First-principles data

1. KTlBr<sub>2</sub> in R-3m, using the KTlI<sub>2</sub> cell parameters: DFT-HSE06 mean nearest-neighbour distance 3.565 Å, avg. NN distance at the Br site (6 neighbors) 3.569 Å
2. Cr3Si-type V<sub>3</sub>Ge, under uniaxial strain of +1.5% in the [110] direction: vdW-DF3-opt1 atomic volume 13 Å3/atom [measured: unstrained V3Ge (Pm-3n): volume 13.48 Å³/atom (diffraction)]
3. BiInOS<sub>2</sub> in P4/nmm: MACE-MPA-0+D3(BJ) (machine-learned potential) formation enthalpy -0.9 eV per atom
4. AuAgGa<sub>2</sub> in Cmcm, using the AuZnGa<sub>2</sub> cell parameters: DFT-r2SCAN density of states within about 0.2 eV of the Fermi energy 0.293 states/eV per atom
5. RuIn<sub>2</sub> in I4/mcm, using the RuSn<sub>2</sub> cell parameters: DFT-r2SCAN mean nearest-neighbour distance 2.692 Å, avg. NN distance at the In site (15 neighbors) 3.301 Å
6. Nb<sub>3</sub>MoRu<sub>2</sub> in P4/mmm: MACE-MPA-0 (machine-learned potential) C44 58.42 GPa, VRH Poisson's ratio 0.367, aggregate compressional wave velocity V<sub>P</sub> 5.697 km/s, transverse sound velocity v<sub>t</sub> of the polycrystalline aggregate 2.614 km/s, Debye temperature from elastic constants 345.0 K
7. perfluoronaphthalene (C<sub>10</sub>F<sub>8</sub>): r2SCAN+D4 atomic volume 12 Å3/atom [measured: volume 11.76 Å³/atom (100 K, diffraction)]
8. Ag<sub>2</sub>P<sub>2</sub>O<sub>7</sub> in C2/m: MACE-MPA-0 (machine-learned potential) bulk elastic modulus 44 GPa
9. Ba2Au4CuGe3 in P-4m2: DFT (LDA) density of states within about 0.2 eV of the Fermi energy 0.415 states/eV per atom
10. Zr2Sn in P4/nmm: WC (remark: doubtful: it includes the strain energy of another functional's geometry) formation enthalpy -0.5 eV per atom
11. TiNiSi<sub>3</sub> in Cmmm: DFT-r2SCAN formation enthalpy -0.4 eV per atom
12. Pt2ZnPb2 in P-3m1, on the lattice of Pt2ZnGa2: HISS+SOC density of states within about 0.2 eV of the Fermi energy 0.184 states/eV per atom